SnCdZn4O6 in R3 / CHGNet 0.3.0 (machine-learned potential) / elastic stiffness coefficient c44 17.33 GPa / νH 0.382 / isotropic aggregate VP 4.517 km/s / vt (polycrystal) 1.975 km/s / Debye temperature from elastic wave velocities 275.9 K
Tl3AsSe3 in R3m / DFT (PBE) / CBM effective mass 0.37 mₑ
Na₂Co₂Ge₂O₇ in Ama2 / PBE+U / lattice parameter a 14.30 Å / b 9.571 Å / lattice parameter c 5.281 Å
InN, +0.5% (0001) biaxial strain / PBE+D3 / wavenumber of the lowest-lying optical phonon at the Brillouin zone centre (negative if imaginary) 82.90 cm⁻¹
IrPdNi2Si2Ge2 in Pm / PET-OMat-S (machine-learned potential) / volume 14.3 Å³/atom
Ba₄GaTaO₈ in C2/m, +3.6% [100] uniaxial strain / DFT (PBEsol) / computed band gap 3.17 eV
Sn₄Si₃C in P3m1 / PET-MAD-S 1.6 (machine-learned potential) (remark: without LO-TO splitting) / highest Γ-point phonon frequency 583 cm⁻¹
Cr₂NbMoN₄ in P3m1, +1.5% (0001) biaxial strain / rSCAN / volume 9.4 Å³/atom
Ge4SSe3 in Pmc21, -3% uniaxial strain along [100], other dimensions held / HSE06@PBE / computed direct band gap 1.183 eV
Cu₂Al₂Se₃Te in C2 / BLYP+U / volume 25.4 Å³/atom
BaSrHf2O6 in P4/mmm / DFT (PBE) / lattice parameter a 4.179 Å / lattice parameter c 8.358 Å / mass density 7.710 g/cm3 / mean NN distance 2.253 Å / min. O–1NN distance 2.061 Å / longest O bond length in the first coordination shell 2.118 Å
InGaAsCl in R3m / optB88-vdW / computed direct band gap 1.170 eV
GeSiO4 in P21, -3.6% biaxial strain in the (100) plane, other dimensions held / DFT (PBE) / computed band gap 3.89 eV
Ca₂BeF₆ in Immm / SevenNet-0 (machine-learned potential) (remark: without LO-TO splitting) / highest Γ-point phonon frequency 474 cm⁻¹
PtSi₅C₅Sn in P3m1 / SevenNet-l3i5 (machine-learned potential) / volume 12.6 Å³/atom
Ga₃AlP₃As in Amm2, -2.4% [100] uniaxial strain / GFN1-xTB (tight binding) / energy difference ΔE with respect to the unstrained lattice 4.075 meV per atom / stress along the uniaxial loading direction (positive for tension) -2.484 GPa
α-cristobalite SiO2 in P41212 / SevenNet-l3i5 (machine-learned potential) / volume 15.4 Å³/atom; vs observed: volume 14.27 Å³/atom (diffraction)
Co₆Pd in C2/m, +2.4% (001) biaxial strain / DFT (PBEsol) / net spin moment 1.48 μ_B/atom
Co2NiSn2S2 in C2/m / DFT (PBEsol) / electronic density of states near the Fermi level (within about 0.2 eV) 0.759 states/eV per atom
AuAlI₄ in R3̄m / PBE+D3(BJ) / volume 31.0 Å³/atom
PtReS₄ in P2/m, at p = 2 GPa / rev-vdW-DF2 / longest Re bond length in the first coordination shell 2.396 Å / volumetric change -3.755 %
MgCdSe₂ in R3̄m, fixed MgZnSe₂ cell / DFT (PBEsol) / computed band gap 0.61 eV
ZrTiO₄ in I4̄m2 / DFT (PBE) / computed band gap 2.27 eV; vs observed: ZrTiO4 (alloy, Pbcn): band gap 3.65 eV (diffuse reflectance at room temperature)
SnGeSi₄N₈ in Pm, -1% (001) biaxial strain / GFN1-xTB (tight binding) / CBM effective mass 1.57 mₑ
Mn2IrPd in C2/m / DFT (PBEsol) / electronic density of states near the Fermi level (within about 0.4 eV) 0.992 states/eV per atom / maximum local spin moment 3.081 μB
GeC in Pm, +1% [100] uniaxial strain / DFT (PBE) / lattice parameter a 5.066 Å / b 2.809 Å / lattice parameter c 7.485 Å / mass density 5.541 g/cm3 / mean NN distance 1.830 Å / min. Ge–1NN distance 2.047 Å
TaWCo in P3m1 / DFT (PBEsol) (remark: doubtful: it includes the strain energy of another functional's geometry) / E_f 0.30 eV atom⁻¹
RuFeTe₂Se₂ in P2/m / DFT (PBE) (remark: doubtful) / wavenumber of the lowest-lying optical phonon at the Brillouin zone centre (negative if imaginary) 107.4 cm⁻¹
Hg₇S₄Se₃ in R3m / DFT (r2SCAN) / E_f -0.21 eV atom⁻¹
Ba₂TiSnO₆ in P4/mmm, +3% (110) biaxial strain / DFT (PBEsol) / mean in-plane stress (negative in compression) 8.328 GPa
Au₂O₃ in Fdd2 / HSE06@PBE / computed direct band gap 2.804 eV
PbSi₂C₃ in P3m1 / revTPSS / volume 12.8 Å³/atom